Formula & Symmetry & Case & expt. & Functional & Remark & Result \\
\hline
AuAlTe2 & #122 & - & - & DFT-LDA & without LO-TO splitting & highest phonon wavenumber at q = 0 (without LO–TO splitting) 322 cm^-1 \\
HgZn2SeTe2 & P3m1 & - & - & PET-OMat-S (machine-learned potential) & - & min. optical phonon freq. at Γ (imag. as negative) 25.04 cm^-1 \\
VRh & #123 & - & - & GW (G0W0@PBEsol) & - & computed electronic band gap 0.0 eV \\
PtAuNiGa & #129 & - & - & r²SCAN & - & density of states within about 0.2 eV of the Fermi energy 0.422 states/eV per atom \\
In5AlN4P2 & #156 & - & - & WC & - & density of states within about 0.4 eV of the Fermi energy 0.094 states/eV per atom \\
FeNiAl2 & #123 & - & AlFe0.5Ni0.5 (alloy, Pm-3m): formation enthalpy = -89 kJ/mol (high-temperature direct synthesis calorimetry) & SCAN+rVV10 & - & formation energy -0.6 eV/atom \\
PbGe3O8 & #12 & [010] axis strained uniaxially by -0.8% & - & BLYP & doubtful: the gap is so narrow that the bands may be inverted & CBM effective mass 0.16 m_0 \\
Hf3TiRh4Si4 & #6 & - & - & r²SCAN+SOC & - & density of states within about 0.4 eV of the Fermi energy 0.607 states/eV per atom \\
Pb4SSe2Te & #65 & - & - & HSE & - & computed electronic band gap 0.7 eV \\
Ti2NbSiGe5 & C2 & - & - & r²SCAN & - & average nearest-neighbor distance at the 10-coordinate Nb site 2.770 Å \\
VSe2 & #160 & at the lattice parameters of TaSe2 & - & PBEsol+DMFT & - & computed electronic band gap 0.0 eV \\
Rb2CuAuI6 & I4/mmm & - & - & GGA-PBEsol & without LO-TO splitting & highest phonon wavenumber at q = 0 (without LO–TO splitting) 253 cm^-1 \\
ZrRh6Al & P4/mmm & -1% biaxial strain in the (001) plane & - & GGA-PBEsol & - & volume 14 A^3/atom \\
Ta2Nb2CN & #156 & - & - & r²SCAN+rVV10 & - & computed electronic band gap 0.0 eV \\
n = 2 Ruddlesden–Popper Sr3Ti2O7 & - & - & band gap = 3.44 eV (powder, 295 K, diffuse reflectance) & HSE & - & computed electronic band gap 3.4 eV \\
PdCo2PtSn2 & #156 & at the lattice parameters of PdCo2PtGe2 & - & r²SCAN & - & mean nearest-neighbour distance 2.463 Å; average Sn-site bond length (first coordination sphere) 2.460 Å \\
CaAgS2 & #123 & - & - & SevenNet-l3i5 (machine-learned potential) & - & isotropic shear modulus μ (Hill approximation) 25.71 GPa; modulus of elasticity (Hill average) 68.77 GPa; C11 110.2 GPa; C12 69.19 GPa; C13 34.21 GPa; C33 138.6 GPa \\
PtSSe & #156 & - & - & MS2 & - & computed electronic band gap 0.4 eV \\
Cr3Rh4 & #139 & +3% equibiaxial strain in (001) & - & GGA-PBEsol & - & density of states within about 0.2 eV of the Fermi energy 1.155 states/eV per atom; mean in-plane stress σ∥ (positive = tensile) 11.01 GPa \\
MgZn4S3Se2 & I-4m2 & - & - & PET-MAD-S 1.6 (machine-learned potential) & - & formation energy -1.1 eV/atom \\
Cu2ZnGeTe4 & #121 & [001], [100] shear strain component = +3.38% & - & r²SCAN & - & strain energy 3.522 meV atom⁻¹; shear stress σs 1.192 GPa \\
As2S3 & #11 & - & - & r²SCAN+D3(BJ) & - & CBM effective mass 0.14 m_0 \\
CoReSe4 & #65 & - & - & r²SCAN & - & volume 20 A^3/atom \\
NaBiTi2O6 & #146 & -2.4% equibiaxial strain in (0001) & - & GGA-PBEsol & - & CBM effective mass 1.30 m_0 \\